Simulation summary

B2 TiCo (Pm-3m) by HSEsol → bulk modulus 162 GPa; vs expt.: bulk modulus 154 GPa
orthorhombic CaIrO3 (Cmcm) by r²SCAN → cohesive energy 5.43 eV per atom
CsBiGeS4 (P21/c) by BLYP → lattice constant a 7.036 Å, lattice constant b 7.582 Å, lattice constant c 20.290 Å, cell angle β 113.54 degrees
cubic ScF3, on the r2SCAN+rVV10 structure by r²SCAN → electronic permittivity 2.12
omega-WB2 by revPBE → formation energy -0.33 eV/atom
cubic Eu (Im-3m) by revPBE+D3 (remark: in its own antiferromagnetic order) → net magnetic moment 0.00 μB/atom
Ru2Ge3 (P-4c2) by SCAN → lattice constant a 5.703 Å, lattice constant c 9.217 Å; vs expt.: a = 5.709 Å (tetragonal Ru2Si3 type, x-ray diffraction)
Ti4Ni2O (Fd-3m) by RPBE → elastic constant C33 256 GPa, elastic constant C44 68.5 GPa, elastic constant C66 68.5 GPa
tetragonal Sr2ZnSn2OS6 (P-421m), on the r2SCAN structure by G0W0 from r2SCAN → computed least direct gap 3.82 eV; vs expt.: band gap 3.52 eV
rhombohedral Sc3CrO6 (R-3) by RPBE (remark: in its own antiferromagnetic order) → net magnetic moment 0.00 μB/atom
orthorhombic CuSe3Br (Pmna) by revPBE+D3 → elastic constant C33 77.0 GPa, elastic constant C44 20.0 GPa, elastic constant C66 15.7 GPa
cubic EuOs4Sb12 (Im-3) by revPBE → computed band gap 0.00 eV
orthorhombic NaFeO2 (Pna21) by r²SCAN → spin moment of Fe 3.53 μB; vs expt.: ordered moment 4.2 μB (β, for Fe, 290 K)
catangasite (Ca3Ga3TaSi2O14) by HSE → elastic constant C33 226 GPa, elastic constant C44 23.5 GPa, elastic constant C66 41.6 GPa; vs expt.: C33 218.3 GPa (4.2 K, ultrasonic pulse-echo), C44 39.02 GPa (4.2 K, ultrasonic pulse-echo), C66 38.3 GPa (4.2 K, ultrasonic pulse-echo)
K2Ce(PO4)2 (I41/amd) by PBE+D3 → formation energy -2.61 eV/atom
orthorhombic Ca2CuO3 (Immm) by vdW-DF3-opt2 → bulk modulus 121 GPa
Rh2TiSn (I4/mmm) by PBE+D3 → volume 15.3 Å³/atom
rhombohedral Ba3Cr2O8 (R-3m) by PBE+D3 → net magnetic moment 0.15 μB/atom
Na2In2GeSe6 (Cc) by PBE+D3 → computed band gap 1.33 eV; vs expt.: band gap 2.47 eV (powder, UV-vis-NIR diffuse reflectance)
monoclinic CaTe2O5 (P21/c) by GGA-PBEsol (remark: of the electrons alone, at long wavelengths) → refractive index 1.98, birefringence 0.182
rhombohedral RbTbSe2 (R-3m) by AM05 → lattice constant a 4.205 Å, lattice constant c 23.757 Å; vs expt.: a = 4.22, c = 23.631 Å (153 K, diffraction)
AlI3 (P21/c) by r2SCAN+rVV10 → volume 40.9 Å³/atom; vs expt.: volume 41.17 Å³/atom (diffraction)
monoclinic Li2SO4·H2O (P21) by LAK → computed least direct gap 6.27 eV
cubic IrAs3 (Im-3) by OFR2 → formation energy -0.47 eV/atom
theta-Fe4Al13 (C2/m) by r2SCAN0 → formation energy -0.09 eV/atom
orthorhombic EuGa2Se4 (Fddd) by r2SCAN+D3 → spin moment of Eu 6.90 μB
monoclinic Rb2CO3 (P21/c) by GGA-PBE → lattice constant a 5.970 Å, lattice constant b 10.159 Å, lattice constant c 7.710 Å, cell angle β 95.33 degrees
hübnerite (MnWO4) by revPBE+D3 (remark: D3 may have made this false) → isotropic shear modulus 55.2 GPa, isotropic Young's modulus 144 GPa, isotropic Poisson's ratio 0.308, elastic constant C11 185 GPa, elastic constant C12 81.6 GPa, elastic constant C13 95.9 GPa
NiAs-type PtSn (P63/mmc) by BEEF-vdW → lattice constant a 4.211 Å, lattice constant c 5.563 Å; vs expt.: a = 4.103, c = 5.428 Å (diffraction)
monoclinic CePO4 by r2SCAN+U → net magnetic moment 0.17 μB/atom
orthorhombic Bi2I4O13 (P212121) by PBE+D3 → volume 15.9 Å³/atom; vs expt.: volume 15.62 Å³/atom (163 K, diffraction)
layered LiCoO2 by r²SCAN → computed least direct gap 1.95 eV